Computed values

1. KLaFeTaO6 (F-43m): DFT-PBE density of electronic states g(E) within roughly 0.2 eV on either side of the Fermi level 0.428 states/eV per atom, degree of spin polarisation around EF -99.99 %, maximum atom-resolved spin moment 0.904 μB
2. TiNi3Al2 (P-3m1): DFT-PBEsol enthalpy of formation -0.65 eV/atom
3. VSnSe₄ (No. 164): DFT-PBE (remark: doubtful: it includes the strain energy of another functional's geometry) enthalpy of formation -0.41 eV/atom
4. CoNiB₂ (No. 11), -2.4% uniaxial strain along [001]: DFT-PBEsol strain energy Es 4.913 meV atom⁻¹, uniaxial stress (tension positive) -8.645 GPa
5. rock-salt CaTe (No. 225), at 0.5 GPa: DFT-PBE (remark: without LO-TO splitting) maximum zone-center phonon frequency (no LO-TO splitting) 155 cm-1
6. B2 NiAl (Pm-3m), -2.4% uniaxial strain along [001], other dimensions held: EAM (force field) (remark: without LO-TO splitting) maximum zone-center phonon frequency (no LO-TO splitting) 338 cm-1
7. Sn4Ge3C (P-43m): DFT-PBE enthalpy of formation 0.35 eV/atom
8. HfTi2NbO8 (Imm2): MACE-MPA-0 (machine-learned potential) (remark: without LO-TO splitting) maximum zone-center phonon frequency (no LO-TO splitting) 676 cm-1
9. SrCa₂F₆ (No. 139), -2% biaxial strain in the (001) plane: DFT (LDA) CBM effective mass 0.60 mₑ
10. ZrTa4C5 (R-3m), +2.4% uniaxial strain along [0001]: DFT-r2SCAN mean transverse strain ε_trans -0.612 %
11. GeF₂ (No. 92): DFT-PBEsol static k value 20.0
12. ZrVO4 (P-3m1): PBE+D3(BJ) volume per atom 12.6 A^3/atom
13. 2H-CaGe₂, +1% biaxial strain in the (0001) plane: DFT-PBEsol εzz (z normal to the (0001) plane) -0.741 %
14. ordered Cd₀.₂₅Zn₀.₇₅Te (No. 8), -1.5% biaxial strain in the (001) plane: DFT-PBEsol volume per atom 29.0 A^3/atom
15. Ru₂PtNi (No. 99), -2.4% biaxial strain in the (001) plane: DFT-PBEsol density of electronic states g(E) within roughly 0.2 eV on either side of the Fermi level 1.152 states/eV per atom, Fermi velocity averaged over the Fermi surface 3.911 10⁵ m/s, strain energy Es 24.51 meV atom⁻¹, mean in-plane stress σ∥ (positive = tensile) -12.88 GPa
16. Sb₂Se₃, isolated sheet, +1% uniaxial strain along a shortest lattice vector: PET-MAD-S 1.6+D3(BJ) (machine-learned potential) strain energy Es 0.472 meV atom⁻¹, uniaxial membrane stress (negative in compression) 0.411 N/m
17. AgSe (No. 66): SCAN (remark: doubtful: it includes the strain energy of another functional's geometry) energy difference ΔE with respect to the C2/c phase -6.71 meV atom⁻¹
18. ordered PbS₀.₂Se₀.₈ (No. 160): PET-OMat-S (machine-learned potential) (remark: doubtful: it relaxed to a cell whose proportions differ from the given one's by over 8%) volume per atom 38.7 A^3/atom
19. HfNbAlC (No. 187): DFT-PBE density of electronic states g(E) within roughly 0.4 eV on either side of the Fermi level 0.323 states/eV per atom
20. SnSiO4 (Pmma): LAK calculated smallest direct gap 2.882 eV
21. TiTe2 (Fd-3m): DFT (LDA) volume per atom 25.5 A^3/atom [lab value: TiTe2 (P-3m1): volume 26.76 Å³/atom (diffraction)]
22. Fe₄NiBi₂ (No. 140): DFT-PBE a-axis lattice constant 10.28 angstrom, lattice parameter c 4.478 angstrom
23. In5GaP6 (P3m1): GFN1-xTB (tight binding) GH 27.09 GPa, modulus of elasticity (Hill average) 71.84 GPa, elastic stiffness coefficient c11 105.2 GPa, elastic stiffness coefficient c12 51.21 GPa, elastic stiffness coefficient c13 43.63 GPa, elastic stiffness coefficient c33 134.5 GPa
24. InH₂F (No. 123), +1.5% uniaxial strain along [001], other dimensions held: DFT-r2SCAN mean distance to the closest neighbouring atom 1.952 angstrom, minimum first-shell coordination distance d_min of H 1.877 angstrom, longest center-to-vertex distance in the H coordination polyhedron 1.877 angstrom